First-principles data

| Crystal | Space group | System | experiment | Functional | Remark | Result |
|---|---|---|---|---|---|---|
| Si5C4Ge | Cm, #8 | neutral Ge_Si (next to 3 C), 30-atom cell, from the pure elements | - | PBEsol | doubtful: it relaxed to a cell whose proportions differ from the given one's by over 8% | formation energy E_f 1.0 eV |
| ReRu | P3m1, #156 | Pt_Ru (site 3 of 5), 20% Pt | - | PBEsol | - | lattice parameter a 2.733 Å; c-axis lattice parameter 21.80 Å; mean distance between the dopant and its 12 nearest neighbours 2.745 Å; relative change in mean atomic volume 1.132 % |
| InGaSSe | R3m, #160 | freestanding sheet, 3 layers | - | HSE06 | - | calculated smallest direct gap 1.892 eV |
| In2TeSe | R3m, #160 | freestanding sheet, 1 layer | - | PBE+D3(BJ) | - | calculated smallest direct gap 1.142 eV |
| InAl2PAs2 | Imm2, #44 | - | - | PBE | - | calculated smallest direct gap 1.121 eV |
| Fe2P | P-62m | - | - | optB88-vdW | doubtful | DOS within ~0.4 eV of EF 0.966 states/eV per atom; spin polarisation near the Fermi level -41.29 % |
| Ga2AlP3 | P3m1, #156 | (11-20) surface, 5.8 Å film | - | PBE | - | surface energy γ 0.8 J/m^2 |
| SnSi5C6 | P3m1, #156 | Ga_Si (site 3 of 5), 20% Ga | - | PBE | doubtful | mean distance between the dopant and its 4 nearest neighbours 2.056 Å; relative change in mean atomic volume 3.665 % |
| low cristobalite (silicon dioxide) | - | (001) surface, 8.8 Å film | SiO2 (amorphous): mean surface energy 0.26 J/m² (siloxane (Si-O-Si) surface) | PBE+D3 | doubtful: it includes the strain energy of another functional's geometry | surface energy γ 2.0 J/m^2 |
| cadmium metaarsenate | P-31m, #162 | (11-20) surface, 7.3 Å film | - | PBEsol | - | E_vac − E_VBM 7.7 eV |
| nickel monosulfide | P-3m1, #164 | neutral V_S, 36-atom cell | - | PBEsol | - | average outward displacement of the defect's nearest neighbors 0.107 Å; largest host-atom relaxation distance 0.203 Å |
| BaCaMo2O8 | I-4, #82 | - | - | LDA | doubtful | electron band mass 2.18 mₑ |
| chalcopyrite silver gallium diselenide | - | - | volume 24.26 Å³/atom (diffraction) | SevenNet-l3i5 (machine-learned potential) | - | mean atomic volume 26 Å³ per atom |
| Nb2CAs MAX phase | P63/mmc, #194 | neutral V_Nb, 32-atom cell, from the pure elements | - | MACE-MPA-0 (machine-learned potential) | - | formation energy E_f 3.4 eV |
| Be3ZnSTeSe2 | Cm, #8 | (010) surface, 15.2 Å film | - | HSE06@PBE | - | E_vac − E_VBM 6.2 eV |
| alpha-germanium monoselenide | Pnma, #62 | freestanding sheet, 1 layer | GeSe (Pnma): band gap 1.26 eV (nanostructure, 4 layers, diffuse reflectance) | HSE06@PBE | - | calculated energy gap 1.6 eV |
| HfPdSi | Pnma, #62 | (001) surface, 3.8 Å film | - | PET-OMat-S (machine-learned potential) | - | surface energy γ 2.0 J/m^2 |
| Ti2InN | P63/mmc | neutral In-on-Ti antisite, 32-atom cell | - | LDA | - | average outward displacement of the defect's nearest neighbors 0.096 Å; largest host-atom relaxation distance 0.134 Å |
| Hf4AgCu | C2/m | (100) surface, 11.3 Å film | - | LDA | doubtful: it includes the strain energy of another functional's geometry | surface energy γ 3.2 J/m^2 |
| Ru2PAs | Pmc21 | (010) surface, 6.5 Å film | - | PBE | - | average nearest-neighbor distance ⟨dNN⟩ 2.257 Å; z_max − z_min of the slab's atomic positions 5.204 Å; shortest interatomic distance d_min 2.178 Å |
| In2GaAlN4 | P3m1, #156 | Si_Al, 1 in 4 | - | SevenNet-0 (machine-learned potential) | - | substitution energy E_sub 0.8 eV |
| TaTiSi2 | - | film with its surfaces parallel to the (100) planes, about 10 Å thick (on the ordered crystal's own axes), with Nb for the outermost Ti | - | LDA | - | work function Φ 4.3 eV |
| HfPtS4 | C2/m, #12 | - | - | r2SCAN+D3(BJ) | - | lattice parameter a 12.84 Å; b 3.578 Å; c-axis lattice parameter 5.944 Å |
| B2NP | P3m1 | - | - | PBEsol | - | enthalpy of formation -0.3 eV/atom |
| 3R-tungsten disulphide | - | freestanding sheet, 1 layer | - | LDA | - | electron band mass 0.29 mₑ |
| CoAgAl2 | P4/mmm, #123 | (110) surface, 6.0 Å film | - | PBEsol | - | DOS within ~0.2 eV of EF 0.696 states/eV per atom; spin polarisation near the Fermi level -26.06 %; maximum local spin moment 0.476 μB |
| TiGeSi | Fdd2, #43 | - | - | PBEsol | - | enthalpy of formation -0.6 eV/atom |
| HfWCo | Fmmm, #69 | (110) surface, 8.5 Å film | - | BLYP | doubtful: it includes the strain energy of another functional's geometry | surface energy γ 2.0 J/m^2 |
| NaYF4 | R-3m | - | - | PBE | - | mean atomic volume 14 Å³ per atom |
| BAs | Fmm2 | sheet, 2 layers | - | HSE06 | doubtful: the cell's symmetry or starting geometry may have kept it from a lower structure | EA 4.2 eV |
| CaCo2As2 | I4/mmm, #139 | (101) surface, 11.0 Å film | - | LDA | doubtful: it includes the strain energy of another functional's geometry | surface energy γ 1.3 J/m^2 |
| HfZrTi2O8 | Pm | - | - | GLLB-SC | - | calculated energy gap 6.1 eV |